* Nd₂Pd₂Ag (P4/mbm, no. 127): DFT (r2SCAN) volume 23.1 Å³/atom
* Sb₄O₅I₂ (P2₁/c, no. 14): r2SCAN+rVV10 formation energy -1.20 eV/atom
* ilmenite-type magnesium metastannate: hybrid DFT (HSE06) lattice thermal conductivity along a at 300 K by the Boltzmann equation in HSE06 13.22 W/(m K), lattice thermal conductivity along b at 300 K by the Boltzmann equation in HSE06 13.22 W/(m K), lattice thermal conductivity along c at 300 K by the Boltzmann equation in HSE06 12.02 W/(m K), free path beyond which half of the heat is carried at 300 K by the Boltzmann equation in HSE06 85.7 nm, mean lattice thermal conductivity with one isotope of each element at 300 K by the Boltzmann equation in HSE06 13.11 W/(m K), share of the heat-carrying phonons' scattering that is by four-phonon collisions at 300 K by the Boltzmann equation in HSE06 4.0 %; vs experiment: MgSnO3 (phase not stated): thermal conductivity = 0.0808 W/(cm K), or 8.08 W/(m K) (321.7 K, bulk density 5.18 g/cm3, water absorption 0.26%), thermal conductivity = 0.0761 W/(cm K) (317.3 K, bulk density 5.18 g/cm3, water absorption 0.26%)
* KAuSe₂ (P4/mbm, no. 127), (100) surface: r2SCAN+rVV10 surface energy 0.31 J/m2
* Li₃YIn₄ (Fmm2, no. 42): DFT (r2SCAN) calculated band gap 0.00 eV
* Zn₂TiON₂ (Cmc2₁, no. 36): hybrid DFT (HSE06) calculated band gap 3.37 eV
* Ag₂ZnIn₂S₅ (Cm, no. 8): DFT (r2SCAN) lattice thermal conductivity in its best direction at 300 K by the Boltzmann equation in r2SCAN 1.85 W/(m K)
* FeAlTiO₅ (Cmc2₁, no. 36): r2SCAN+U bulk modulus 196 GPa
* CaGaP (Cmcm, no. 63), temperature: 300: Boltzmann equation in r2SCAN (remark: without scattering by electrons; metallic, and in good metals electrons carry most of the heat; the lattice part leaves out scattering by electrons, so may be too high) mean lattice thermal conductivity in r2SCAN at 300 K 7.42 W/(m K), lattice thermal conductivity in its worst direction at 300 K by the Boltzmann equation in r2SCAN 5.28 W/(m K), ratio of the best direction's lattice thermal conductivity to the worst's at 300 K by the Boltzmann equation in r2SCAN 1.63
* TaMoN (P4/nmm): DFT (r2SCAN) density 13.06 g/cm³, energy above competing phases 17 meV/atom, cohesive energy 6.98 eV/atom, states at Fermi level 0.24 per eV per atom
* Nb3N2 (R-3c): r2SCAN+rVV10 bulk modulus 293 GPa
* gadolinium gallium garnet (GGG), (100) surface: DFT (r2SCAN) (remark: may be polar) surface energy 1.91 J/m2
* BaTe4O9 (C2/c): hybrid DFT (HSE06) calculated least direct gap 4.42 eV
* HfNiAg (I4mm, no. 107): DFT (r2SCAN) volume 16.2 Å³/atom
* ZrGe₂O₆ (P-31m, no. 162): an optimally tuned hybrid with spin-orbit coupling calculated band gap 6.05 eV
* BrF₅ (bromine(V) fluoride) (Cmc2₁, no. 36), (110) surface: r2SCAN+rVV10 surface energy 0.08 J/m2
* LiCaNi₂Ge₂ (P-3m1, no. 164), (01-11) surface, non-spin-polarized: DFT (r2SCAN) work function 3.39 eV
* ScPtCu2 (I4/mmm): DFT (r2SCAN) volume 14.4 Å³/atom
* Hf₂Hg (I4/mmm, no. 139), (103) surface: DFT (r2SCAN) surface energy 1.67 J/m2
* chalcopyrite BeGeP₂: DFT (r2SCAN) electronic permittivity by r2SCAN 9.59
* MgO (magnesium monoxide) (Fm-3m, no. 225): Boltzmann equation in r2SCAN share of the lattice thermal conductivity that is tunnelling between modes at 300 K by the Boltzmann equation in r2SCAN 0.40 %, ratio of the best direction's lattice thermal conductivity to the worst's at 300 K by the Boltzmann equation in r2SCAN 1.00, lattice thermal conductivity in its worst direction at 300 K by the Boltzmann equation in r2SCAN 58.15 W/(m K), mean width of the phonons, as a share of their frequency, at 300 K by the Boltzmann equation in r2SCAN 0.72 %, mean lattice thermal conductivity at 300 K by the Boltzmann equation in r2SCAN 58.15 W/(m K), mean lattice thermal conductivity in r2SCAN at 300 K in grains of 20 nm 20.04 W/(m K); vs experiment: thermal conductivity = 60 W/(m K) (295 K)
* Tc2Fe3Al3 (Immm): DFT (r2SCAN) largest atomic moment 2.67 μB, magnetisation 0.00 T, size of the spin polarisation at Fermi level 0.00 %, lead of parallel spins over the best other order -50 meV per magnetic atom
* CuTa₂O₆ (copper(II) tantalate) (P4₂/mnm, no. 136): Meep, on r2SCAN+U with the gap of HSE06 wire-grid extinction ratio at 365 nm 0.7 dB, wire-grid transmittance at 365 nm 95 %
* chalcopyrite cadmium tin diphosphide: HSEsol calculated least direct gap 1.20 eV, calculated band gap with spin-orbit coupling 1.19 eV, density 4.91 g/cm³, energy above competing phases -13 meV/atom; vs experiment: band gap = 1.17 eV, density = 4.853 g/cm³ (chalcopyrite, X-ray)